Simulation summary

monoclinic HgTl2PbCl4 [C2/m, monoclinic], -3% biaxial strain parallel to (100), zero out-of-plane strain by HSE06 -> calculated band gap 2.08 eV
tetragonal YAl2Ga2 [I4/mmm, tetragonal] by WC -> energy of formation -0.27 eV per atom
tetragonal ordered ZnS0.5Te0.5 [P-4m2, tetragonal] by PET-OMat-S (machine-learned potential) (remark: without LO-TO splitting) -> top optical phonon 247 cm⁻¹
rhombohedral Ge7STe6 [R-3m, rhombohedral] by SG4 (remark: doubtful: it includes the strain energy of another functional's geometry) -> energy of formation -0.11 eV per atom
rhombohedral SrMgZn2 [R-3m, rhombohedral] by r2SCAN -> resistivity at 300 K 20.0 μΩ cm
triclinic Sb3AsNb4O16 [P1, triclinic] by PBEsol -> bulk modulus 63 GPa
orthorhombic SrZn [Cmcm, orthorhombic] by r2SCAN -> density of states within about 0.2 eV of the Fermi level 0.881 states/eV per atom, mean Fermi velocity 4.014 10⁵ m/s, Drude plasma energy (mean over directions) 4.462 eV, resistivity times mean free path, ρλ (mean over directions) 13.19 10⁻¹⁶ Ω m²
trigonal TaWSi2C4 [P3m1, trigonal] by r²SCAN+SOC -> volume 11.8 Å³ per atom
BaRhAsO6 [P312] by optPBE-vdW -> elastic constant C44 34.47 GPa, largest spin moment on one atom 0.986 μB, Poisson's ratio (Hill average) 0.321, longitudinal speed of sound in a polycrystal 5.394 km/s, transverse speed of sound in a polycrystal 2.772 km/s, elastic Debye temperature 377.0 K
monoclinic Pb3Ge2HgTe6 [C2/m, monoclinic] by vdW-DF-cx -> calculated band gap 0.00 eV
trigonal YGa4AlN6 [P3m1, trigonal] by PET-OMAD-S (machine-learned potential) -> lowest optical phonon at the zone centre (negative if imaginary) -29.14 cm⁻¹
TaAg2Cu3 [P4mm], at 16 GPa by PBEsol -> density of states within about 0.2 eV of the Fermi level 0.477 states/eV per atom
AgTlTe [P4/nmm] by r2SCAN -> hole mass (harmonic mean over directions) 0.446 m_e, energy relative to the Pnma structure 9.40 meV/atom
trigonal Pd2AuIn2 [P3m1, trigonal] by LDA -> volume 18.4 Å³ per atom
monoclinic Nb5Ga [P2/m, monoclinic], +1.5% strain along the [100] axis, no transverse cell relaxation by r2SCAN -> density of states within about 0.2 eV of the Fermi level 0.843 states/eV per atom
tetragonal CaZnPN [P4/nmm, tetragonal] by revTPSS -> volume 15.5 Å³ per atom
monoclinic InNbS4 [P2/c, monoclinic] by MACE-MPA-0+D3(BJ) (machine-learned potential) -> volume 20.6 Å³ per atom
TiSn [P63/mmc], on the lattice of TiGe by r2SCAN -> mean distance to the nearest neighbour 2.620 Å, mean distance from the Sn site to its 6 nearest neighbours 2.620 Å
monoclinic AgAuGe2Se2S4 [Cm, monoclinic] by HSE06+D3(BJ) -> volume 22.6 Å³ per atom
Zn2SeTe [R3m] by r²SCAN+rVV10 -> calculated band gap 1.04 eV [experiment: ZnSe0.5Te0.5 (alloy, F-43m): band gap 2.3 eV]
orthorhombic lithium tetraselenophosphate (Li3PSe4) [Pmn21, orthorhombic], at 6 GPa by r2SCAN (remark: doubtful: two programs disagree under PBEsol) -> volume 19.9 Å³ per atom
tetragonal Nb2Co [I4/mcm, tetragonal], (110) in-plane biaxial strain of +1.5% by PBEsol -> density of states within about 0.2 eV of the Fermi level 0.900 states/eV per atom, energy relative to the unstrained cell 5.082 meV/atom, mean in-plane stress, positive in tension 3.556 GPa
MgAl2Se2S2 [P2] by LDA -> volume 22.5 Å³ per atom
monoclinic PbSi5 [C2/m, monoclinic], (001) in-plane biaxial strain of +1.2% by r2SCAN -> energy relative to the unstrained cell 3.568 meV/atom, mean in-plane stress, positive in tension 2.048 GPa
rhombohedral MgFeF6 [R-3, rhombohedral], (0001) in-plane biaxial strain of +2.4% by PBEsol+U -> calculated band gap 0.00 eV
rhombohedral ordered Cs0.5K0.5Br0.5I0.5 [R3m, rhombohedral] by PBEsol+SOC (remark: doubtful) -> hole mass (harmonic mean over directions) 1.381 m_e
rhombohedral ordered HgSe0.5Te0.5 [R3m, rhombohedral], (11-20) in-plane biaxial strain of +4.5% by PBEsol (remark: without LO-TO splitting) -> top optical phonon 152 cm⁻¹
monoclinic NaTlFe2S4 [C2, monoclinic] by r2SCAN (remark: doubtful: it relaxed to a cell whose proportions differ from the given one's by over 8%) -> hole mass (harmonic mean over directions) 0.722 m_e, largest spin moment on one atom 3.321 μB
Co2NiZnN [P4/mmm] by r2SCAN -> volume 10.4 Å³ per atom
orthorhombic CuRh2Al4 [Cmmm, orthorhombic] by HSE06 -> density of states within about 0.2 eV of the Fermi level 0.288 states/eV per atom
orthorhombic MnIr [Cmmm, orthorhombic] by MACE-MPA-0 (machine-learned potential) (remark: not the ground state) -> energy of formation -0.20 eV per atom
hexagonal titanium (Ti) [P6/mmm, hexagonal] by MEAM (force field) -> volume 17.7 Å³ per atom [experiment: Ti (P63/mmc): volume 17.66 Å³/atom (diffraction)]